Formula & Space group & System & measured & Method & Remark & Formation energy from the elements [eV per atom] \\
\hline
orthorhombic O4 Ru1 Sr2 & Fmmm, orthorhombic & - & - & GGA-PBEsol & doubtful: it relaxed to a cell whose proportions differ from the given one's by over 8% & -2.23 \\
trigonal Au1 Ga1 S2 & P3m1, trigonal & - & - & GGA-PBE & - & -0.23 \\
orthorhombic Hf1 Pb2 S6 Sn1 & Amm2, orthorhombic & - & - & r²SCAN & doubtful: it includes the strain energy of another functional's geometry & -0.79 \\
Bi3ZnN & Pm-3m & - & - & GGA-PBE & - & 0.61 \\
tetragonal O3 Pb1 Sn1 & P4mm, tetragonal & - & - & r²SCAN & - & -1.56 \\
ScInGa2O6 & Cm & - & - & LDA & doubtful: it includes the strain energy of another functional's geometry & -2.46 \\
In3Al4P3As4 & R3m & - & - & PET-OMAD-S+D3(BJ) (machine-learned potential) & - & -0.26 \\
Mn3O4 & F-43m & - & Mn3O4 (I41/amd): formation enthalpy = -1387 kJ/mol (298 K) & GGA-PBE & - & -1.59 \\
PtGe & P63mc & - & PtGe (Pnma): formation enthalpy = -91 kJ/mol (by direct synthesis calorimetry) & MS2 & doubtful: it includes the strain energy of another functional's geometry & -0.08 \\
monoclinic Ag1 Co6 Nb3 W3 & Cm, monoclinic & - & - & AM05 & doubtful: it includes the strain energy of another functional's geometry & 0.01 \\
trigonal Be2 Hg2 S3 Se1 & P3m1, trigonal & - & - & SevenNet-l3i5 (machine-learned potential) & - & -0.42 \\
cubic Pt4 Sr1 Zr1 & F$\bar{4}$3m, cubic & - & - & GGA-PBE & doubtful: it includes the strain energy of another functional's geometry & -0.69 \\
orthorhombic Co3 Ni3 W2 & Pmmm, orthorhombic & - & - & GGA-PBEsol & - & -0.03 \\
triclinic Al1 O4 Ta1 & P$\bar{1}$, triclinic & P-1 order with 71% unlike pairs & - & GGA-PBE & - & -2.94 \\
orthorhombic In2 N5 Sc2 Y1 & Cmmm, orthorhombic & - & - & SevenNet-l3i5 (machine-learned potential) & - & -0.96 \\
orthorhombic Ag1 W2 & Fmmm, orthorhombic & - & - & LAK & doubtful: it includes the strain energy of another functional's geometry & 0.59 \\
In2GaAlS6 & P-6m2 & - & - & SevenNet-0+D3(BJ) (machine-learned potential) & - & -0.75 \\
orthorhombic As1 Ga1 In2 Sb2 & Imm2, orthorhombic & - & - & GGA-PBEsol & - & -0.10 \\
orthorhombic C1 Cd3 Te1 & Pmmm, orthorhombic & - & - & MACE-MPA-0 (machine-learned potential) & doubtful: it relaxed to a cell whose proportions differ from the given one's by over 8% & 0.53 \\
triclinic As2 S11 Se3 & P$\bar{1}$, triclinic & - & - & PBE+D3(BJ) & - & 0.16 \\
tetragonal Ge1 Pb6 Sn1 & P$\bar{4}$2m, tetragonal & - & - & GGA-PBEsol & - & 0.28 \\
trigonal Fe1 Ni5 & P$\bar{3}$m1, trigonal & - & - & SevenNet-l3i5 (machine-learned potential) & - & 0.02 \\
HfTi & Cm & - & - & PET-MAD-S 1.6 (machine-learned potential) & - & 0.05 \\
hexagonal Cd3 Cs2 N2 S1 & P6/mmm, hexagonal & - & - & PET-OMat-S (machine-learned potential) & - & 0.18 \\